Simulation summary

When ordered Si0.5Ge0.5 in Pmm2, no. 25 (ε_biax = +3% in the (001) plane, all other strains zero) is calculated with B3LYP, the computed smallest direct gap is 1.644 eV.

When 3R-MoSSe in R3m, no. 160 (-1% (0001) biaxial strain) is calculated with GFN1-xTB (tight binding) (remark: doubtful: it relaxed to a cell whose proportions differ from the given one's by over 8%), the computed smallest direct gap is 1.415 eV.

We ran GW (G0W0 from LDA) on ordered W0.5Mo0.5S1.5Se0.5 in P3m1, no. 156 (remark: doubtful) and found that its computed smallest direct gap is 1.831 eV.

We ran PBE0 on the lead zinc sulfide PbZn5S6 in P3m1, no. 156 and found that its computed smallest direct gap is 2.687 eV.

When Bi3AsSe3 in R3m, no. 160 (lattice parameters set to Tl3AsSe3 values) is calculated with PBE0@PBE, the computed smallest direct gap is 2.026 eV.

As measured, BN (hexagonal (layered), P63/mmc) has a smallest direct gap of 6.42 eV (film, 300 K, photocurrent excitation spectroscopy). We ran DFT (LDA) on hexagonal BN and found that its computed smallest direct gap is 3.177 eV.

When ordered Hf0.5Zr0.5O2 in P-4m2, no. 115 (under uniaxial strain of -1.5% in the [001] direction, other dimensions fixed) is calculated with GW (G0W0 from PBE), the computed smallest direct gap is 5.829 eV.

We ran DFT (LDA) on α-BeCl2 (ε_biax = +3.6% in the (001) plane, all other strains zero) and found that its computed smallest direct gap is 6.463 eV.

We ran HSE06@PBE on a sheet of W3S5Se (uniaxial strain of +0.75% parallel to the shortest primitive vector) and found that its computed smallest direct gap is 2.289 eV.

In experiments on unstrained MgO (Fm-3m), the band gap is 7.7 eV (direct, optical). We ran DFT-PBEsol on wurtzite MgO in P63mc (on the lattice of ZnO) and found that its computed smallest direct gap is 3.630 eV.

In experiments on AlSb (F-43m), the smallest direct gap is 2.39 eV (extrapolated to 0 K). We ran GW (G0W0 from LDA) on zincblende AlSb and found that its computed smallest direct gap is 1.955 eV.

Experiment gives GaAlO3 (alloy, R-3c) a band gap of 6.45 eV (film, XPS energy-loss onset). We ran DFT-PBEsol on monoclinic GaAlO3 in C2/m (+3.6% shear strain between [010] and [001]) and found that its computed smallest direct gap is 3.521 eV.

When the cadmium zinc telluride CdZn2Te3 in C2221, no. 20 is calculated with HSE06@PBE, the computed smallest direct gap is 1.749 eV.

Experiment gives unstrained LaScO3 (Pnma) a band gap of 6.0 eV (onset of optical conductivity). When LaScO3 in P3m1 (on the lattice of LaYO3) is calculated with GW (G0W0 from PBE), the computed smallest direct gap is 5.247 eV.

When a sheet of ordered MoSe1.75S0.25 (under an in-plane biaxial strain of +2%) is calculated with MS2, the computed smallest direct gap is 1.386 eV.

We ran BLYP on ScGa2AlO6 in R3 (on the lattice of ScIn2AlO6) and found that its computed smallest direct gap is 2.292 eV.